Calculated properties

Calculations on AuInI4 (I-4) with PBEsol (remark: without LO-TO splitting) yield an ω_max(Γ) of 173 cm⁻¹.

Calculations on Mg2Pb2SSe3 (P3m1) with PBEsol (remark: without LO-TO splitting) yield an ω_max(Γ) of 331 cm⁻¹.

Calculations on RbNaHgF₆ (P312) with LDA (remark: doubtful: a missing or small moment may come from starting with too little spin, or none; without LO-TO splitting) yield an ω_max(Γ) of 455 cm⁻¹.

With PBEsol, we obtain for In₂Ga₅P₇ (R3m) (remark: without LO-TO splitting) an ω_max(Γ) of 380 cm⁻¹.

With HSE06, we obtain for Rh2ZnGe (P4/mmm) (remark: without LO-TO splitting) an ω_max(Γ) of 239 cm⁻¹.

When unstrained AgInSe2 (I-42d) is measured, the highest zone-centre phonon is 219 cm⁻¹ (single crystal, polarised far-infrared reflectivity at room temperature). Calculations on silver indium diselenide (R3̄m) (+1.5% strain along the [11̄00] axis, no transverse cell relaxation) with PBEsol (remark: without LO-TO splitting) yield an ω_max(Γ) of 160 cm⁻¹.

With EAM (force field), we obtain for W5Mo4 (I4/mmm) (-1% biaxial strain in the (100) plane) (remark: without LO-TO splitting) an ω_max(Γ) of 257 cm⁻¹.

Calculations on hcp palladium (P6₃/mmc) with PBEsol (remark: without LO-TO splitting) yield an ω_max(Γ) of 224 cm⁻¹.

Calculations on MgZnPbSnSe₄ (P2/m) with SevenNet-l3i5 (machine-learned potential) (remark: without LO-TO splitting) yield an ω_max(Γ) of 193 cm⁻¹.

Calculations on Al₂SeSBr₂ (P1̄) with rVV10 (remark: doubtful: it relaxed to a cell whose proportions differ from the given one's by over 8%; without LO-TO splitting) yield an ω_max(Γ) of 468 cm⁻¹.

With PBEsol, we obtain for V₄GeSiN₂ (P6̄m2) (remark: without LO-TO splitting) an ω_max(Γ) of 617 cm⁻¹.

Calculations on Li₃BrICl (Cc) with PBEsol (remark: without LO-TO splitting) yield an ω_max(Γ) of 370 cm⁻¹.

Calculations on SrLuAgSe₃ (Cmcm) with MACE-MPA-0 (machine-learned potential) (remark: without LO-TO splitting) yield an ω_max(Γ) of 184 cm⁻¹.

Calculations on rock-salt BaTe (Fm-3m) (+3% biaxial strain in the (110) plane, other dimensions held) with PET-OMat-S (machine-learned potential) (remark: without LO-TO splitting) yield an ω_max(Γ) of 79 cm⁻¹.

With r²SCAN, we obtain for LaAl2Si2 (P-3m1) (+3% biaxial strain in the (0001) plane) (remark: without LO-TO splitting) an ω_max(Γ) of 348 cm⁻¹.

With r²SCAN, we obtain for Mg₂Zn₃SeTe₄ (R3m) (remark: without LO-TO splitting) an ω_max(Γ) of 311 cm⁻¹.